Simulation summary

hexagonal Ga2SeS (space group P-6m2), ordering with P-6m2 symmetry, 33% of pairs unlike
functional: PBE+D3(BJ)
length of lattice vector a: 3.694 Å
unit-cell edge length c: 15.60 Å
mass per unit volume: 4.511 g/cm3
average distance from each atom to its closest neighbor: 2.417 Å

hexagonal Hf2Ti2AlN3 (space group P63/mmc), -2% isotropic strain within the (0001) plane
functional: r²SCAN
length of lattice vector a: 3.039 Å
unit-cell edge length c: 24.31 Å
mass per unit volume: 8.912 g/cm3
average distance from each atom to its closest neighbor: 2.231 Å
shortest Hf–X distance (X in the first shell): 2.192 Å
first-shell Hf bond distance (max.): 2.239 Å

Ta3Mn2Co5B5 (space group Pmmn)
functional: GGA-PBE
length of lattice vector a: 3.242 Å
cell length b: 16.48 Å
unit-cell edge length c: 5.724 Å

In4P3As (space group Amm2), -1% uniaxial strain along [001]
functional: GGA-PBEsol
length of lattice vector a: 4.211 Å
cell length b: 8.420 Å
unit-cell edge length c: 11.73 Å
mass per unit volume: 5.006 g/cm3
average distance from each atom to its closest neighbor: 2.554 Å
shortest As–X distance (X in the first shell): 2.600 Å

monoclinic AlWMo2 (space group P2/m), -1.6% isotropic strain within the (100) plane
functional: r²SCAN
length of lattice vector a: 2.740 Å
cell length b: 4.328 Å
unit-cell edge length c: 5.228 Å
mass per unit volume: 10.98 g/cm3
average distance from each atom to its closest neighbor: 2.646 Å
shortest W–X distance (X in the first shell): 2.669 Å

gamma-Ag3SI
functional: r²SCAN
length of lattice vector a: 6.915 Å
unit-cell edge length c: 8.541 Å
mass per unit volume: 6.796 g/cm3
average distance from each atom to its closest neighbor: 2.639 Å
expt.: a = 6.904, c = 8.456 Å (diffraction); Ag3SI (β, Pm-3m): density 6.86 g/cm³ (single crystal, measured density)

tetragonal Sr2HfNbO6 (space group P4/mmm), +0.75% uniaxial strain parallel to [110]
functional: LDA
length of lattice vector a: 5.712 Å
unit-cell edge length c: 4.020 Å
mass per unit volume: 6.870 g/cm3
average distance from each atom to its closest neighbor: 2.169 Å
shortest Sr–X distance (X in the first shell): 2.843 Å
first-shell Sr bond distance (max.): 2.856 Å

orthorhombic MnFeCoPd (space group Amm2)
functional: GGA-PBE
length of lattice vector a: 4.180 Å
cell length b: 5.991 Å
unit-cell edge length c: 8.475 Å
mass per unit volume: 8.643 g/cm3
average distance from each atom to its closest neighbor: 2.519 Å
shortest Mn–X distance (X in the first shell): 2.529 Å

Cd2SSe (space group P3m1), P3m1 order with 25% unlike pairs
functional: GGA-PBEsol
length of lattice vector a: 4.217 Å
unit-cell edge length c: 13.76 Å
mass per unit volume: 5.264 g/cm3
average distance from each atom to its closest neighbor: 2.564 Å

Ti4InAlC2 (space group P-6m2), +3% biaxial strain in the (0001) plane
functional: GGA-PBEsol
length of lattice vector a: 3.167 Å
unit-cell edge length c: 13.65 Å
mass per unit volume: 5.005 g/cm3
average distance from each atom to its closest neighbor: 2.335 Å
shortest C–X distance (X in the first shell): 2.125 Å
first-shell C bond distance (max.): 2.140 Å

orthorhombic Ti2WMoSi4 (space group Pmm2)
functional: GGA-PBEsol
length of lattice vector a: 3.050 Å
cell length b: 8.006 Å
unit-cell edge length c: 4.691 Å
mass per unit volume: 7.073 g/cm3
average distance from each atom to its closest neighbor: 2.598 Å
shortest W–X distance (X in the first shell): 2.595 Å

Ti2C (space group Fd-3m)
functional: GGA-PBEsol
length of lattice vector a: 8.550 Å
mass per unit volume: 4.580 g/cm3
average distance from each atom to its closest neighbor: 2.089 Å
expt.: a = 8.6 Å (ordered carbon vacancies, 33 at.% C)

tetragonal CuSnO2 (space group P4mm)
functional: rVV10
length of lattice vector a: 3.865 Å
mass per unit volume: 5.502 g/cm3
average distance from each atom to its closest neighbor: 2.046 Å

CrB-type ZrNi, -0.8% isotropic strain within the (001) plane
functional: r²SCAN
length of lattice vector a: 3.244 Å
cell length b: 9.924 Å
unit-cell edge length c: 4.080 Å
mass per unit volume: 7.582 g/cm3
average distance from each atom to its closest neighbor: 2.644 Å
shortest Ni–X distance (X in the first shell): 2.624 Å
expt.: ZrNi (Cmcm): a = 3.268, c = 4.101 Å (on the paper's own axes)

Co3Cu (space group I4/mmm)
functional: GGA-PBE
length of lattice vector a: 3.553 Å
unit-cell edge length c: 7.077 Å
mass per unit volume: 8.934 g/cm3
average distance from each atom to its closest neighbor: 2.507 Å

trigonal Mo2SeTe3 (space group P3m1)
functional: rev-vdW-DF2
length of lattice vector a: 3.476 Å
unit-cell edge length c: 13.80 Å
mass per unit volume: 7.515 g/cm3
average distance from each atom to its closest neighbor: 2.672 Å

Hf5CuSn3 (space group P63/mcm), -2.4% uniaxial strain along [0001]
functional: GGA-PBEsol
length of lattice vector a: 8.518 Å
unit-cell edge length c: 5.607 Å
mass per unit volume: 12.37 g/cm3
average distance from each atom to its closest neighbor: 2.769 Å
shortest Hf–X distance (X in the first shell): 2.643 Å
first-shell Hf bond distance (max.): 2.995 Å
expt.: unstrained Hf5CuSn3 (P63/mcm): a = 8.51 Å (X-ray powder diffraction)

monoclinic Li3GdCl6 (space group C2/c)
functional: PBE+U
length of lattice vector a: 6.624 Å
cell length b: 11.43 Å
unit-cell edge length c: 12.43 Å
conventional unit-cell parameter β: 99.40 deg

tetragonal Na3V6N11 (space group P4bm), at a pressure of 12 GPa
functional: GGA-PBEsol
length of lattice vector a: 10.72 Å
unit-cell edge length c: 3.870 Å
mass per unit volume: 3.948 g/cm3
average distance from each atom to its closest neighbor: 1.896 Å
shortest Na–X distance (X in the first shell): 2.501 Å
first-shell Na bond distance (max.): 3.188 Å

rutile SnO2, +3% isotropic strain within the (001) plane
functional: LDA
length of lattice vector a: 4.872 Å
unit-cell edge length c: 3.138 Å
mass per unit volume: 6.720 g/cm3
average distance from each atom to its closest neighbor: 2.060 Å
shortest O–X distance (X in the first shell): 2.060 Å
first-shell O bond distance (max.): 2.111 Å
expt.: unstrained SnO2 (rutile, P42/mnm): a = 4.74, c = 3.19 Å; unstrained SnO2 (tetragonal, P42/mnm): density 7 g/cm³

LaCrZnAl3 (space group Pmma)
functional: GGA-PBE
length of lattice vector a: 7.758 Å
cell length b: 4.206 Å
unit-cell edge length c: 7.057 Å

monoclinic Zn8S2Se3Te3 (space group Pm), -1.5% isotropic strain within the (001) plane
functional: GGA-PBE
length of lattice vector a: 7.030 Å
cell length b: 4.062 Å
unit-cell edge length c: 13.63 Å
mass per unit volume: 5.148 g/cm3
average distance from each atom to its closest neighbor: 2.457 Å
shortest S–X distance (X in the first shell): 2.354 Å

hcp Y (space group P63/mmc)
functional: GGA-PBEsol
length of lattice vector a: 3.597 Å
unit-cell edge length c: 5.561 Å
mass per unit volume: 4.739 g/cm3
average distance from each atom to its closest neighbor: 3.470 Å
expt.: a = 3.648, c = 5.732 Å (α-Y, Mg type), density 4.47 g/cm³ (hcp, 293 K)

TaW3Mo2 (space group Cm), -1% uniaxial strain along [010]
functional: r²SCAN
length of lattice vector a: 9.578 Å
cell length b: 4.468 Å
unit-cell edge length c: 5.525 Å
mass per unit volume: 15.89 g/cm3
average distance from each atom to its closest neighbor: 2.737 Å
shortest Mo–X distance (X in the first shell): 2.739 Å

orthorhombic In2GaPAs2 (space group Immm), at a pressure of 2 GPa
functional: GGA-PBEsol
length of lattice vector a: 3.821 Å
cell length b: 5.472 Å
unit-cell edge length c: 11.52 Å
mass per unit volume: 6.619 g/cm3
average distance from each atom to its closest neighbor: 2.647 Å

GeS, 2D form
functional: GGA-PBEsol
length of lattice vector a: 3.739 Å
average distance from each atom to its closest neighbor: 2.377 Å
geometric thickness (center to center of the outermost atoms): 2.418 Å
shortest S–X distance (X in the first shell): 2.377 Å
first-shell S bond distance (max.): 2.506 Å

monoclinic YSc2Ga3N6 (space group C2), +1.5% isotropic strain within the (010) plane
functional: GGA-PBEsol
length of lattice vector a: 5.599 Å
cell length b: 9.216 Å
unit-cell edge length c: 5.572 Å
mass per unit volume: 5.843 g/cm3
average distance from each atom to its closest neighbor: 2.134 Å
shortest N–X distance (X in the first shell): 2.057 Å

L10 CoPt (space group P4/mmm)
functional: GGA-PBEsol
length of lattice vector a: 2.659 Å
unit-cell edge length c: 3.676 Å
mass per unit volume: 16.24 g/cm3
average distance from each atom to its closest neighbor: 2.629 Å
expt.: a = 2.691, c = 3.684 Å (diffraction); CoPt (phase not stated): density 15.74 g/cm³ (annealed, partially ordered)

tetragonal Hf2Ag (space group I4/mmm), at a pressure of 1.5 GPa
functional: GGA-PBEsol
length of lattice vector a: 3.166 Å
unit-cell edge length c: 11.73 Å
mass per unit volume: 13.13 g/cm3
average distance from each atom to its closest neighbor: 2.954 Å
shortest Ag–X distance (X in the first shell): 2.954 Å
first-shell Ag bond distance (max.): 3.166 Å

trigonal SnPt2S6 (space group P-31m), -2% isotropic strain within the (0001) plane
functional: PBE+D3(BJ)
length of lattice vector a: 6.081 Å
unit-cell edge length c: 5.600 Å
mass per unit volume: 6.493 g/cm3
average distance from each atom to its closest neighbor: 2.401 Å
shortest Sn–X distance (X in the first shell): 2.537 Å
first-shell Sn bond distance (max.): 2.537 Å

rhombohedral Si5C3 (space group R3m), at a pressure of 2 GPa
functional: GGA-PBEsol
length of lattice vector a: 2.714 Å
unit-cell edge length c: 42.43 Å
mass per unit volume: 3.247 g/cm3
average distance from each atom to its closest neighbor: 1.880 Å

orthorhombic TaNb3C4 (space group Pmm2), +2.4% isotropic strain within the (100) plane
functional: GGA-PBEsol
length of lattice vector a: 3.077 Å
cell length b: 10.93 Å
unit-cell edge length c: 5.536 Å
mass per unit volume: 9.055 g/cm3
average distance from each atom to its closest neighbor: 2.228 Å
shortest Nb–X distance (X in the first shell): 2.196 Å